First-principles data

ScCu2GaO4 (P-3m1), +3% biaxial strain in the (0001) plane by HSE06 → calculated band gap E_g 2.05 eV
Mg5PbSeTe5 (No. 156) by PBE (remark: doubtful) → hole effective mass m_h* harmonically averaged over directions 2.336 m₀
Al3As2Sb (No. 6) by MACE-MPA-0+D3(BJ) (machine-learned potential) → average volume per atom 24.5 Å3/atom
AgC2Co6Ti (No. 123), on the lattice of MgTiCo6C2 by PBE → total magnetic moment per atom 0.14 Bohr magnetons per atom
Fe2MnPd (No. 156) by rVV10 (remark: not the ground state; doubtful: the cell isn't fully relaxed) → total magnetic moment per atom 0.38 Bohr magnetons per atom
MoO8TiWZr (No. 6) by PBEsol → density 6.623 g/cm^3, mean NN distance 1.979 angstrom, cell parameter a 4.789 angstrom, lattice constant b 2.980 angstrom, c-axis lattice parameter 9.610 angstrom, β angle of the conventional unit cell 91.39 degrees
MoS2Se2W (No. 187) by GFN1-xTB (tight binding) (remark: doubtful: it relaxed to a cell whose proportions differ from the given one's by over 8%; without LO-TO splitting) → ω_max(Γ) 398 cm⁻¹
Al2NP (No. 115) by PBEsol → formation enthalpy -0.73 eV/atom
Cd2Hg2STe3 (No. 6) by Stillinger-Weber (force field) → average volume per atom 31.4 Å3/atom
scandium tantalate (ScTaO4) (No. 119) by MACE-MPA-0 (machine-learned potential) → lowest zone-center optical phonon frequency (negative if imaginary) 93.35 cm⁻¹
InLi (No. 221) by r2SCAN → average volume per atom 18.9 Å3/atom; vs experiment: InLi (Fd-3m): volume 19.53 Å³/atom (diffraction)
zirconium titanate (ZrTiO4) (No. 115), at 4 GPa by PBE → cell parameter a 3.497 angstrom, c-axis lattice parameter 5.195 angstrom, density 5.307 g/cm^3, mean NN distance 1.990 angstrom, shortest O–X distance (X in the first shell) 1.961 angstrom, longest O–X distance (X = first-shell neighbor) 2.019 angstrom; vs experiment: ZrTiO4 (orthorhombic, Pbcn) at ambient pressure: density 5.15 g/cm³ (theoretical density from unit cell)
Co3V13 (No. 123) by SCAN → electronic DOS in a window of about ±0.4 eV centered on the Fermi energy 0.970 states/eV per atom
Au (Fm-3m) by PBEsol → incompressibility 177 GPa; vs experiment: bulk modulus 172 GPa (298 K, adiabatic, polycrystalline average)
As2Ga3P (No. 156) by PBE → formation enthalpy -0.36 eV/atom
ZrCrN2 (P4/mmm), +2.25% biaxial strain in the (001) plane, other dimensions held by r2SCAN → calculated band gap E_g 0.00 eV
HfZrSi2Se8 (C222) by PBEsol → calculated band gap E_g 0.56 eV
MgTi (No. 166) by PBE → formation enthalpy 0.19 eV/atom
CdGeMnO4 (No. 74) by MACE-MPA-0 (machine-learned potential) → incompressibility 130 GPa
LiCu2Al2 (P4/nmm) by PBEsol → density 4.013 g/cm^3, mean NN distance 2.509 angstrom, cell parameter a 3.664 angstrom, c-axis lattice parameter 11.59 angstrom, mean distance between the Cu site and its first-shell neighbors 2.574 angstrom
AuBi2Cu5Sn4 (No. 8) by PBEsol → formation enthalpy -0.03 eV/atom
Mn6PtNi (P4/mmm) by LDA (remark: doubtful) → formation enthalpy -0.04 eV/atom
Ta2WGeSi4 (Pmm2) by MACE-MPA-0 (machine-learned potential) → lowest zone-center optical phonon frequency (negative if imaginary) -59.62 cm⁻¹
N2NbTi (No. 123) by PBEsol → density 7.042 g/cm^3, mean NN distance 2.146 angstrom, cell parameter a 3.046 angstrom, c-axis lattice parameter 4.291 angstrom, mean distance d_avg of the 6 nearest atoms from the Ti site 2.151 angstrom